First-principles data

When CaNiSi2O6 (C2/c) is calculated with r2SCAN+U+rVV10, the average volume per atom is 10.8 Å3/atom. In the lab, CaNiSi2O6 (C2/c) shows a volume of 10.88 Å³/atom (diffraction). We ran the RPA on formation and cohesion (on r2SCAN's orbitals) on antiperovskite Mg3AsN (remark: from grey As) and found that its RPA energy of formation ΔE_f is -0.90 eV per atom. We ran DFT-r2SCAN on TaHfSe4 (C2/m, #12) and found that its density is 7.57 g/cc, its energy above the convex hull of competing phases is 48 meV atom⁻¹, its cohesive energy is 5.27 eV per atom and its density of states at the Fermi level is 0.35 per eV per atom. When Pd5Fe (Cmmm, #65) is calculated with DFT-r2SCAN, the maximum local moment m_max is 3.60 μ_B, the spontaneous magnetization is 0.70 T, the absolute value of the spin polarization at E_F is 66 % and the FM stabilisation energy against the most favourable competing order is 72 meV per magnetic atom. When the (121) surface of PtS (P42/m) is calculated with RPBE, the H adsorption energy (RPBE) is -0.29 eV, the OH adsorption energy using the revised PBE functional of Hammer, Hansen and Nørskov is 0.56 eV and the energy of adsorption of H minus that of OH using the Hammer–Hansen–Nørskov revised PBE (RPBE) functional is -0.85 eV. When Tl2TeO2F4 (C2/m, #12) is calculated with HSE06+D3, the theoretical E_g^dir is 4.76 eV, the theoretical band gap with SOC is 4.58 eV, the density is 6.24 g/cc and the energy above the convex hull of competing phases is 3 meV atom⁻¹. We ran DFT-r2SCAN on Hf7Ba2O16 (R-3, #148) and found that its net magnetization is 0.00 μ_B/atom. We ran DFT-r2SCAN on Sr2PtO8H8(100) (P21/c, #14) and found that its electron affinity (semilocal DFT) is 1.98 eV and its semi-local DFT ionization potential (IP) is 5.18 eV. When Al16Ni7Zr6(210) (Fm-3m, #225) (no spin) is calculated with DFT-r2SCAN, the specific surface energy is 2.04 J/m2. When orthorhombic NiTa2Se5 is calculated with r2SCAN+rVV10, the particle elongation (Gibbs–Wulff construction) is 1.34, the flatness of the equilibrium crystal habit is 3.38, the relative area of the most exposed facet family in the Wulff construction is 58 %, the mean surface energy of the equilibrium morphology is 0.36 J/m2, the nanoparticle formation energy (size 5 nm) is -0.746 eV per atom and the Wulff crystal sphericity is 0.69. When GaNdTe2(010) (Cmcm, #63) is calculated with r2SCAN+rVV10, the specific surface energy is 0.50 J/m2. When orthorhombic perovskite VLaO3(121) (slab: large) is calculated with learned potential, on a structure that it relaxed and DFT didn't, the E_ads of OH (MLIP energy and geometry, no DFT relaxation) is -1.55 eV, the E_ads of OOH (MLIP energy and geometry, no DFT relaxation) is 1.90 eV and the ΔΔE_ads(OH − OOH) (relaxed and evaluated with the same ML potential, not DFT-relaxed) is -3.441 eV.